Q: What does DFT (r2SCAN) give for hexagonal Pd2Ge (space group P-62m)?
A: The cohesive energy per atom is 4.55 eV per atom.

In the lab, SbO2 (Pna21) shows a formation enthalpy of -907.5 kJ/mol for Sb2O4 (cervantite, 298.15 K).
Task: estimate the PBE+D3 result for SbO2 (space group Pna21).
Answer: enthalpy of formation -1.39 eV per atom

Q: What does revPBE give for RbClO3 (space group R3m) (remark: it relaxed far from the starting structure; without LO-TO splitting)?
A: The highest optical phonon frequency at Γ is 901 cm-1.

Measurements on YMnO3 (hexagonal, P63cm) find a saturation moment per atom of 0.04 μB (in a saturating field, average per Mn over oxygen-deficient strained film on Al2O3 with coexisting ferromagnetic and antiferromagnetic regions, SQUID magnetometry).
Q: What does PBE+U give for YMnO3 (space group P63cm)?
A: The magnetic moment is 0.80 μ_B/atom.

As measured, CsBr (Pm-3m) has an electronic permittivity of 2.78.
Q: What does r2SCAN0 give for CsCl-type CsBr?
A: The high-frequency relative permittivity is 2.78.

In experiments on Co3S4 (Fd-3m), the volume is 14.91 Å³/atom (diffraction).
Task: estimate the HSEsol result for linnaeite (Co3S4).
Answer: average volume per atom 15.0 Å³/atom

Q: What does RPBE give for B2 HfCo (space group Pm-3m)?
A: The magnetic moment is 0.47 μ_B/atom.

Experiment gives PbS (Fm-3m) a C44 of 25 GPa (galena, single crystal, 298 K).
Task: estimate the revPBE+D3 result for B1 PbS.
Answer: elastic constant C33 149 GPa, elastic constant C44 18.1 GPa and elastic constant C66 18.1 GPa

Q: What does DFT-LDA give for diaspore (AlO(OH))?
A: The elastic constant C33 is 308 GPa, the elastic constant C44 is 99.7 GPa and the elastic constant C66 is 137 GPa.

Experiment gives HoPt2 (Fd-3m) a = 7.586 Å (diffraction).
Task: estimate the BLYP result for cubic Laves phase HoPt2.
Answer: cell length a 7.802 Å

Q: What does HSEsol give for Cu12Sb4S13 (space group I-43m)?
A: The theoretical Eg is 0.00 eV.

Task: estimate the r2SCAN with spin-orbit coupling, by independent particles and with the shift to HSE06's gap, at 589 nm result for aeschynite-type CaTa2O6 (single point on the r2SCAN geometry).
Answer: index of refraction 2.12 and birefringence δ 0.0937